First-principles data

CoNi7Al8 in Pmmm, +1% biaxial strain in the (001) plane by PBE -> cell parameter a 2.942 Å, b lattice parameter 5.788 Å, lattice parameter c 11.41 Å, density 5.858 g/cc, average nearest-neighbor distance 2.504 Å, smallest first-neighbour distance of nickel 2.504 Å
WSSe in P-3m1, +1.5% biaxial strain in the (0001) plane by PBE+D3(BJ) -> cell parameter a 3.264 Å, lattice parameter c 12.40 Å, density 8.555 g/cc, average nearest-neighbor distance 2.462 Å, smallest first-neighbour distance of tungsten 2.423 Å, maximum distance from W to its first-shell neighbors 2.540 Å
AlNbO4 in I41/a, at 5 gigapascals by r2SCAN -> cell parameter a 4.732 Å, lattice parameter c 10.12 Å, density 5.392 g/cc, average nearest-neighbor distance 1.807 Å, average Al-site bond length (8 nearest neighbors) 2.193 Å
HfTiO4 in Pmc21, +1.5% isotropic strain within the (100) plane by r2SCAN -> cell parameter a 3.831 Å, b lattice parameter 9.471 Å, lattice parameter c 6.226 Å, density 4.268 g/cc, average nearest-neighbor distance 1.904 Å, smallest first-neighbour distance of hafnium 1.930 Å [measured: unstrained HfTiO4 (Pbcn): density = 7.21 g/cm³]
CoNi2GeSi2 in Pm, -1.5% isotropic strain within the (001) plane by PBEsol -> cell parameter a 4.657 Å, b lattice parameter 3.155 Å, lattice parameter c 9.464 Å, density 7.288 g/cc, average nearest-neighbor distance 2.305 Å, smallest first-neighbour distance of germanium 2.306 Å
MnCoPd2 in Pmmm, +1.2% isotropic strain within the (100) plane by PBE -> cell parameter a 2.747 Å, b lattice parameter 3.766 Å, lattice parameter c 5.531 Å, density 9.480 g/cc, average nearest-neighbor distance 2.701 Å, smallest first-neighbour distance of manganese 2.728 Å
AlGaMgO4 in R3m, +1.2% isotropic strain within the (11-20) plane by PBEsol -> cell parameter a 3.165 Å, lattice parameter c 25.62 Å, density 4.198 g/cc, average nearest-neighbor distance 1.932 Å, smallest first-neighbour distance of oxygen 1.816 Å, maximum distance from O to its first-shell neighbors 2.085 Å
BaSnCO in P3m1, at 3 GPa by PBEsol -> cell parameter a 3.726 Å, lattice parameter c 6.482 Å, density 6.052 g/cc, average nearest-neighbor distance 2.204 Å, smallest first-neighbour distance of barium 2.389 Å, maximum distance from Ba to its first-shell neighbors 2.389 Å
In5PAs4 in I-4m2 by PBE -> cell parameter a 4.349 Å, lattice parameter c 30.64 Å, density 5.186 g/cc, average nearest-neighbor distance 2.654 Å, smallest first-neighbour distance of indium 2.612 Å, maximum distance from In to its first-shell neighbors 2.673 Å
Al3PAs2 in Imm2 by PBEsol -> cell parameter a 3.966 Å, b lattice parameter 11.89 Å, lattice parameter c 5.601 Å, density 3.292 g/cc, average nearest-neighbor distance 2.400 Å, smallest first-neighbour distance of aluminum 2.372 Å
MoFe2B4 in Immm by PBEsol -> cell parameter a 2.964 Å, b lattice parameter 3.068 Å, lattice parameter c 12.52 Å, density 7.317 g/cc, average nearest-neighbor distance 1.934 Å, smallest first-neighbour distance of boron 1.780 Å [measured: a = 2.987, b = 3.097, c = 12.75 Å (single crystal, 293 K, single-crystal X-ray diffraction, on the paper's own axes)]
Sc2PbZrO6 in Pmn21 by PBE -> cell parameter a 7.985 Å, b lattice parameter 5.829 Å, lattice parameter c 5.515 Å, density 6.266 g/cc, average nearest-neighbor distance 2.134 Å